DFT results

[DFT-PBEsol] MnRuCoGa in No. 160, fixed MnRuIrGa cell (remark: doubtful): mean density of states in a window of roughly ±0.4 eV centred on E_F = 0.743 states/eV per atom, maximum spin magnetic moment on a single atom = 3.010 Bohr magnetons
[r²SCAN+SOC] Mn2SnGe in No. 107, +3% (001) biaxial strain, out-of-plane dimension fixed: calculated band gap E_g = 0.00 eV
[DFT-r2SCAN] PbZnSe2 in No. 122 (remark: doubtful: it relaxed to a cell whose proportions differ from the given one's by over 8%): calculated minimum direct energy gap = 1.439 eV
[LDA (VWN)] ScMn2P2 in No. 139: net magnetic moment μ = 0.16 Bohr magnetons per atom
[DFT-PBEsol] HgMg4SSe4 in R3m: mean atomic volume = 26.0 A^3/atom
[DFT-r2SCAN] CaZnIn in No. 12: mean atomic volume = 23.8 A^3/atom
[DFT-PBEsol] Pb3CdSnTe5 in No. 160, R3m configuration, 7% heteroatomic pairs: mean atomic volume = 31.6 A^3/atom
[r²SCAN+rVV10] C6H16I2N2Pd in No. 15, P = 3 GPa: longest Pd–neighbour distance in the first coordination sphere = 2.107 Å, relative change in volume ΔV/V_0 = -12.92 %
[vdW-DF3-opt2] MgCd2S2Se in No. 107 (remark: doubtful: it includes the strain energy of another functional's geometry): formation energy per atom = -0.86 eV per atom
[DFT-r2SCAN] Li9Mg2CdO3 in No. 164, fixed Li9Mg2CoO3 cell: mean density of states in a window of roughly ±0.4 eV centred on E_F = 0.367 states/eV per atom
[LDA+SOC] NiCoPd3Al in No. 187, fixed NiAuPd3Al cell: net magnetic moment μ = 0.39 Bohr magnetons per atom
[DFT-HSE06] ZrNb2Mn in No. 123, +4.5% strain applied along the [110] axis: calculated band gap E_g = 0.00 eV
[DFT-r2SCAN] AuCu2GeTe4 in No. 121, +3% (001) biaxial strain, out-of-plane dimension fixed: avg. NN distance r_NN = 2.637 Å, d_min(Te–first shell) = 2.608 Å, longest Te–neighbour distance in the first coordination sphere = 2.755 Å
[PET-MAD-S 1.6 (machine-learned potential)] Ti7NbS8 in P-6m2: Hill shear modulus = 80.58 GPa, VRH Young's modulus = 198.6 GPa, C11 = 198.1 GPa, C12 = 68.46 GPa, C13 = 84.47 GPa, C33 = 251.8 GPa
[DFT (LDA)] Cs2Rb2AuBr2Cl in No. 10 (remark: doubtful): electron effective mass m* = 0.56 m_e
[HSE06+D3] C4H6N4O3S2 in P-1, at 3 GPa: unit-cell parameter a = 5.054 Å, unit cell dimension b = 8.535 Å, c lattice constant = 8.845 Å, ρ = 2.071 g/cm3, avg. NN distance r_NN = 1.219 Å, d_min(H–first shell) = 1.021 Å; vs lab value: C4H6N4O3S2 (P-1): a = 5.282, b = 8.929, c = 9.352 Å (single crystal, 100 K, single-crystal X-ray diffraction, on the paper's own axes)
[SOGGA] CoAu2CuSn2 in No. 12 (remark: doubtful: it includes the strain energy of another functional's geometry): formation energy per atom = -0.08 eV per atom
[DFT-PBEsol] Y6Ir4AgAu in No. 139: compression modulus = 114 GPa
[PET-MAD-S 1.6+D3(BJ) (machine-learned potential)] LaAg2O4 in No. 88, -0.75% (001) biaxial strain: mean atomic volume = 13.4 A^3/atom
[DFT-PBEsol] Na4HgP2 in No. 166, +1.5% strain along the [0001] axis, no transverse cell relaxation (remark: doubtful): mean electronic dielectric constant ε_∞ = 6.077, long-wavelength index of refraction (isotropic average) = 2.465
[DFT-HSE06] MnTiBr6 in R-3: calculated band gap E_g = 2.11 eV
[HSE06+D3(BJ)] C2F6S in No. 11: calculated minimum direct energy gap = 6.039 eV
[PBEsol+SOC] CsKReBr6 in No. 216 (remark: not the ground state; doubtful): electron effective mass m* = 1.65 m_e
[HSE06+D3] CClN in I4mm, at 3 GPa: unit-cell parameter a = 4.561 Å, c lattice constant = 5.485 Å, ρ = 1.789 g/cm3, avg. NN distance r_NN = 1.302 Å, d_min(Cl–first shell) = 1.595 Å, longest Cl–neighbour distance in the first coordination sphere = 1.595 Å